Simulation summary

At the GGA-PBEsol level, Ti4InMgC2 [P-6m2] shows a volume per atom of 14.9 Å³/atom.

According to GGA-PBEsol, BaNi2P2 [I4/mmm] (+1.2% biaxial strain in the (001) plane) has a volume per atom of 17.8 Å³/atom.

According to GGA-PBEsol, Ag2InGaSeTe3 [P1] has a volume per atom of 29.9 Å³/atom.

According to PET-OMat-S (machine-learned potential), PtNi5 [#65] has a volume per atom of 11.7 Å³/atom.

According to r²SCAN+SOC, Nb2InB2 [Cmmm] has a volume per atom of 13.8 Å³/atom.

At the GGA-PBEsol level, wurtzite aluminium arsenide (-1.2% uniaxial strain parallel to [0001]) shows a volume per atom of 22.8 Å³/atom. In experiments on unstrained AlAs (F-43m), the volume is 22.67 Å³/atom (diffraction).

According to HSE, Ta5Cu [#65] has a volume per atom of 17.2 Å³/atom.

According to r²SCAN+D3(BJ), Sn3S5Te [P31m] has a volume per atom of 24.9 Å³/atom.

According to DFT-LDA, Zn4SSe3 [P-43m] (at 2 GPa) has a volume per atom of 20.1 Å³/atom.

At the HISS level, ScPtNiGa [#187] shows a volume per atom of 15.7 Å³/atom.

According to r²SCAN+D4, Cu2GaBTe4 [I-4] (-1% uniaxial strain along [100]) has a volume per atom of 24.0 Å³/atom.

According to GGA-PBEsol, Ba2BiTaO6 [#12] has a volume per atom of 15.5 Å³/atom.